{"compound": "TiGeSi2N4O2", "space_group": "No. 1", "method": "MACE-MPA-0+D3(BJ) (machine-learned potential)", "VRH shear modulus G [GPa]": 47.20, "modulus of elasticity (Hill average) [GPa]": 110.4, "highest Gamma-point phonon wavenumber of the calculated cell [1/cm]": 867.2, "mixing energy relative to GeSiN2O and TiSiN2O in the Cc structure [meV atom⁻¹]": 24.98, "Poisson's ratio (Voigt–Reuss–Hill average)": 0.170, "polycrystalline longitudinal sound velocity [km s⁻¹]": 5.952}
{"compound": "SnSiGe2O8", "space_group": "No. 71", "method": "SevenNet-l3i5+D3(BJ) (machine-learned potential)", "VRH shear modulus G [GPa]": 111.7, "modulus of elasticity (Hill average) [GPa]": 284.5, "highest Gamma-point phonon wavenumber of the calculated cell [1/cm]": 861.5, "mixing energy relative to SnGeO4 and SiGeO4 in the Cmmm structure [meV atom⁻¹]": 48.38}
{"compound": "MoGeSi", "space_group": "I4mm", "method": "PET-OMAD-S (machine-learned potential)", "VRH shear modulus G [GPa]": 141.5, "modulus of elasticity (Hill average) [GPa]": 338.3, "single-crystal elastic constant C11 [GPa]": 336.1, "single-crystal elastic constant C12 [GPa]": 110.6, "single-crystal elastic constant C13 [GPa]": 91.28, "single-crystal elastic constant C33 [GPa]": 412.6}
{"compound": "Ni8CoFe3", "space_group": "No. 47", "method": "EAM (force field)", "VRH shear modulus G [GPa]": 67.83, "modulus of elasticity (Hill average) [GPa]": 178.2, "Poisson's ratio (Voigt–Reuss–Hill average)": 0.314}
{"compound": "Ga3Al2As4Sb", "space_group": "R3m", "method": "PET-MAD-S 1.6 (machine-learned potential)", "VRH shear modulus G [GPa]": 37.30, "modulus of elasticity (Hill average) [GPa]": 93.01, "single-crystal elastic constant C11 [GPa]": 115.2, "single-crystal elastic constant C12 [GPa]": 36.05, "single-crystal elastic constant C13 [GPa]": 29.70, "single-crystal elastic constant C33 [GPa]": 129.9}
{"compound": "In3TlCdAs4Se", "space_group": "No. 160", "method": "MACE-MPA-0+D3(BJ) (machine-learned potential)", "VRH shear modulus G [GPa]": 16.11, "modulus of elasticity (Hill average) [GPa]": 44.00, "single-crystal elastic constant C11 [GPa]": 81.93, "single-crystal elastic constant C12 [GPa]": 43.42, "single-crystal elastic constant C13 [GPa]": 37.53, "single-crystal elastic constant C33 [GPa]": 88.38}
{"compound": "ZnBe3STeSe2", "space_group": "No. 8", "method": "MACE-MPA-0+D3(BJ) (machine-learned potential)", "VRH shear modulus G [GPa]": 38.69, "modulus of elasticity (Hill average) [GPa]": 100.2, "highest Gamma-point phonon wavenumber of the calculated cell [1/cm]": 578.9, "mixing energy relative to Be3ZnSSe3 and Be3ZnSTe3 in the R3m structure [meV atom⁻¹]": 38.81}
{"compound": "NbTaTe8", "space_group": "No. 89", "method": "PET-OMat-S (machine-learned potential)", "VRH shear modulus G [GPa]": 11.80, "modulus of elasticity (Hill average) [GPa]": 31.01, "highest Gamma-point phonon wavenumber of the calculated cell [1/cm]": 211.8, "mixing energy relative to NbTe4 and TaTe4 in the P4/mcc structure [meV atom⁻¹]": 2.624, "Poisson's ratio (Voigt–Reuss–Hill average)": 0.314, "polycrystalline longitudinal sound velocity [km s⁻¹]": 2.465}
{"compound": "SnZrO4", "space_group": "No. 14", "method": "r²SCAN+rVV10", "VRH shear modulus G [GPa]": 107.4, "modulus of elasticity (Hill average) [GPa]": 280.7, "Poisson's ratio (Voigt–Reuss–Hill average)": 0.306, "polycrystalline longitudinal sound velocity [km s⁻¹]": 7.602, "transverse elastic wave velocity in the polycrystal [km s⁻¹]": 4.015, "elastic-constant Debye temperature TD [K]": 594.2}
{"compound": "diamond-cubic Ge", "space_group": "No. 227", "method": "SevenNet-0 (machine-learned potential)", "VRH shear modulus G [GPa]": 11.48, "modulus of elasticity (Hill average) [GPa]": 31.64, "single-crystal elastic constant C11 [GPa]": 60.98, "single-crystal elastic constant C12 [GPa]": 34.28, "single-crystal elastic constant C44 [GPa]": 10.38, "Poisson's ratio (Voigt–Reuss–Hill average)": 0.378, "lab value": "shear modulus = 54.8 GPa, Young's modulus = 131.7 GPa (298 K), C11 = 129 GPa (single crystal, 300 K), C12 = 48 GPa (diamond), C44 = 66.66 GPa (single crystal, 298 K), Poisson's ratio = 0.28"}
{"compound": "Cu3Ni2Co", "space_group": "No. 156", "method": "SevenNet-0 (machine-learned potential)", "VRH shear modulus G [GPa]": 47.45, "modulus of elasticity (Hill average) [GPa]": 130.3, "single-crystal elastic constant C11 [GPa]": 262.6, "single-crystal elastic constant C12 [GPa]": 147.9, "single-crystal elastic constant C13 [GPa]": 112.4, "single-crystal elastic constant C33 [GPa]": 272.0}
{"compound": "GaInTe2", "space_group": "No. 187", "method": "rev-vdW-DF2", "VRH shear modulus G [GPa]": 13.45, "modulus of elasticity (Hill average) [GPa]": 33.66, "single-crystal elastic constant C11 [GPa]": 56.85, "single-crystal elastic constant C12 [GPa]": 16.58, "single-crystal elastic constant C13 [GPa]": 8.93, "single-crystal elastic constant C33 [GPa]": 31.30}
{"compound": "HfTiGeSiO8", "space_group": "Pm", "method": "MACE-MPA-0 (machine-learned potential)", "VRH shear modulus G [GPa]": 117.1, "modulus of elasticity (Hill average) [GPa]": 296.6, "highest Gamma-point phonon wavenumber of the calculated cell [1/cm]": 818.6, "mixing energy relative to HfGe2SiO8 and HfTi2SiO8 in the Pm structure [meV atom⁻¹]": 2.187}
{"compound": "B2Nb2SO7", "space_group": "Cm", "method": "MACE-MPA-0 (machine-learned potential)", "VRH shear modulus G [GPa]": 63.22, "modulus of elasticity (Hill average) [GPa]": 162.7, "highest Gamma-point phonon wavenumber of the calculated cell [1/cm]": 984.8, "mixing energy relative to BNbO4 and BNbS4 in the I41/amd structure [meV atom⁻¹]": 144.1, "Poisson's ratio (Voigt–Reuss–Hill average)": 0.287, "polycrystalline longitudinal sound velocity [km s⁻¹]": 6.876}
{"compound": "Nb2ScYO8", "space_group": "No. 3", "method": "MACE-MPA-0 (machine-learned potential)", "VRH shear modulus G [GPa]": 33.06, "modulus of elasticity (Hill average) [GPa]": 90.96, "highest Gamma-point phonon wavenumber of the calculated cell [1/cm]": 770.7, "Poisson's ratio (Voigt–Reuss–Hill average)": 0.376, "polycrystalline longitudinal sound velocity [km s⁻¹]": 5.823, "transverse elastic wave velocity in the polycrystal [km s⁻¹]": 2.598}
{"compound": "MoWN2", "space_group": "No. 107", "method": "PET-OMat-S (machine-learned potential)", "VRH shear modulus G [GPa]": 111.1, "modulus of elasticity (Hill average) [GPa]": 286.5, "single-crystal elastic constant C11 [GPa]": 527.1, "single-crystal elastic constant C12 [GPa]": 220.4, "single-crystal elastic constant C13 [GPa]": 130.4, "single-crystal elastic constant C33 [GPa]": 235.3}
{"compound": "CdRh2Ge3", "space_group": "No. 42", "method": "SevenNet-0 (machine-learned potential)", "VRH shear modulus G [GPa]": 22.50, "modulus of elasticity (Hill average) [GPa]": 63.89, "highest Gamma-point phonon wavenumber of the calculated cell [1/cm]": 241.0}
{"compound": "MnFe6", "space_group": "C2/m", "method": "SevenNet-0 (machine-learned potential)", "VRH shear modulus G [GPa]": 55.76, "modulus of elasticity (Hill average) [GPa]": 146.0, "Poisson's ratio (Voigt–Reuss–Hill average)": 0.309, "polycrystalline longitudinal sound velocity [km s⁻¹]": 4.940, "transverse elastic wave velocity in the polycrystal [km s⁻¹]": 2.596, "elastic-constant Debye temperature TD [K]": 386.5}
{"compound": "In2LuGaO6", "space_group": "No. 146", "method": "MACE-MPA-0+D3(BJ) (machine-learned potential)", "VRH shear modulus G [GPa]": 70.07, "modulus of elasticity (Hill average) [GPa]": 184.8, "single-crystal elastic constant C11 [GPa]": 289.6, "single-crystal elastic constant C12 [GPa]": 146.5, "single-crystal elastic constant C13 [GPa]": 111.9, "single-crystal elastic constant C33 [GPa]": 229.0}
{"compound": "Y2ScAlN4", "space_group": "P2/m", "method": "PET-OMat-S+D3(BJ) (machine-learned potential)", "VRH shear modulus G [GPa]": 115.4, "modulus of elasticity (Hill average) [GPa]": 286.1, "Poisson's ratio (Voigt–Reuss–Hill average)": 0.239, "polycrystalline longitudinal sound velocity [km s⁻¹]": 8.019, "transverse elastic wave velocity in the polycrystal [km s⁻¹]": 4.694, "elastic-constant Debye temperature TD [K]": 674.6}
{"compound": "zinc blende GaP", "space_group": "No. 216", "method": "DFT (PBEsol)", "VRH shear modulus G [GPa]": 53.17, "modulus of elasticity (Hill average) [GPa]": 132.1, "single-crystal elastic constant C11 [GPa]": 134.9, "single-crystal elastic constant C12 [GPa]": 60.63, "single-crystal elastic constant C44 [GPa]": 67.63, "Poisson's ratio (Voigt–Reuss–Hill average)": 0.242, "lab value": "shear modulus = 55.3 GPa (isotropic average of measured elastic constants), Young's modulus = 140 GPa, C11 = 141.2 GPa (cubic ZnS structure), C12 = 62.5 GPa (cubic, single crystal), C44 = 71.43 GPa, Poisson's ratio = 0.307 (zincblende)"}
{"compound": "Pb2Sn2P2BrCl", "space_group": "No. 10", "method": "DFT (PBE)", "remark": "doubtful", "VRH shear modulus G [GPa]": 19.91, "modulus of elasticity (Hill average) [GPa]": 51.32, "Poisson's ratio (Voigt–Reuss–Hill average)": 0.289, "polycrystalline longitudinal sound velocity [km s⁻¹]": 3.323, "transverse elastic wave velocity in the polycrystal [km s⁻¹]": 1.811, "elastic-constant Debye temperature TD [K]": 197.2}
{"compound": "Ti3YO6", "space_group": "No. 146", "method": "SevenNet-l3i5 (machine-learned potential)", "VRH shear modulus G [GPa]": 45.42, "modulus of elasticity (Hill average) [GPa]": 125.1, "highest Gamma-point phonon wavenumber of the calculated cell [1/cm]": 484.2, "mixing energy relative to Y2O3 and Ti2O3 in the R-3c structure [meV atom⁻¹]": 62.02, "Poisson's ratio (Voigt–Reuss–Hill average)": 0.377, "polycrystalline longitudinal sound velocity [km s⁻¹]": 6.970}
{"compound": "AlGa2ScN4", "space_group": "No. 8", "method": "SevenNet-l3i5 (machine-learned potential)", "VRH shear modulus G [GPa]": 93.54, "modulus of elasticity (Hill average) [GPa]": 243.9, "highest Gamma-point phonon wavenumber of the calculated cell [1/cm]": 668.9, "mixing energy relative to Sc3AlN4 and Ga3AlN4 in the C2/m structure [meV atom⁻¹]": -19.83, "Poisson's ratio (Voigt–Reuss–Hill average)": 0.304, "polycrystalline longitudinal sound velocity [km s⁻¹]": 7.710}
{"compound": "NiZrSi2", "space_group": "No. 31", "method": "PET-OMat-S (machine-learned potential)", "VRH shear modulus G [GPa]": 63.83, "modulus of elasticity (Hill average) [GPa]": 166.1}
{"compound": "Sn2Hg2Ca3Sr", "space_group": "No. 115", "method": "BLYP", "VRH shear modulus G [GPa]": 23.48, "modulus of elasticity (Hill average) [GPa]": 56.86, "highest Gamma-point phonon wavenumber of the calculated cell [1/cm]": 167.9, "mixing energy relative to Sr2HgSn and Ca2HgSn in the Fm-3m structure [meV atom⁻¹]": 8.132, "Poisson's ratio (Voigt–Reuss–Hill average)": 0.211, "polycrystalline longitudinal sound velocity [km s⁻¹]": 3.364}
{"compound": "diamond cubic Si", "space_group": "No. 227", "method": "DFT (PBE)", "VRH shear modulus G [GPa]": 62.71, "modulus of elasticity (Hill average) [GPa]": 152.3, "single-crystal elastic constant C11 [GPa]": 153.3, "single-crystal elastic constant C12 [GPa]": 56.84, "single-crystal elastic constant C44 [GPa]": 74.77, "Poisson's ratio (Voigt–Reuss–Hill average)": 0.215, "lab value": "shear modulus = 63.7 GPa (diamond cubic, 300 K, square root of c44(c11-c12)/2 from single-crystal constants), Young's modulus = 161 GPa (polycrystal, polysilicon), C11 = 166 GPa (single crystal, 300 K), C12 = 65.23 GPa (single crystal, 298 K), C44 = 79.57 GPa (diamond, 293 K), Poisson's ratio = 0.28 (cubic)"}
{"compound": "Ga2AsSb", "space_group": "No. 26", "method": "MACE-MPA-0+D3(BJ) (machine-learned potential)", "VRH shear modulus G [GPa]": 30.66, "modulus of elasticity (Hill average) [GPa]": 78.76, "Poisson's ratio (Voigt–Reuss–Hill average)": 0.284, "empirically estimated Vickers hardness [GPa]": 4.630, "polycrystalline longitudinal sound velocity [km s⁻¹]": 4.329, "transverse elastic wave velocity in the polycrystal [km s⁻¹]": 2.376}
{"compound": "Ni4Si3Ge", "space_group": "Pm", "method": "MACE-MPA-0 (machine-learned potential)", "VRH shear modulus G [GPa]": 70.30, "modulus of elasticity (Hill average) [GPa]": 183.5, "Poisson's ratio (Voigt–Reuss–Hill average)": 0.305}
{"compound": "Si6Sn5Ge", "space_group": "No. 157", "method": "PET-OMat-S (machine-learned potential)", "VRH shear modulus G [GPa]": 36.93, "modulus of elasticity (Hill average) [GPa]": 90.59, "highest Gamma-point phonon wavenumber of the calculated cell [1/cm]": 422.4, "mixing energy relative to SiGe and SiSn in the P-6m2 structure [meV atom⁻¹]": 9.307, "Poisson's ratio (Voigt–Reuss–Hill average)": 0.226, "empirically estimated Vickers hardness [GPa]": 5.577}
{"compound": "AlVC2", "space_group": "P63mc", "method": "MACE-MPA-0 (machine-learned potential)", "VRH shear modulus G [GPa]": 76.87, "modulus of elasticity (Hill average) [GPa]": 201.8, "single-crystal elastic constant C11 [GPa]": 331.9, "single-crystal elastic constant C12 [GPa]": 161.8, "single-crystal elastic constant C13 [GPa]": 115.2, "single-crystal elastic constant C33 [GPa]": 220.7}
{"compound": "ZnHgCdTe3", "space_group": "No. 44", "method": "MACE-MPA-0 (machine-learned potential)", "VRH shear modulus G [GPa]": 14.84, "modulus of elasticity (Hill average) [GPa]": 39.36}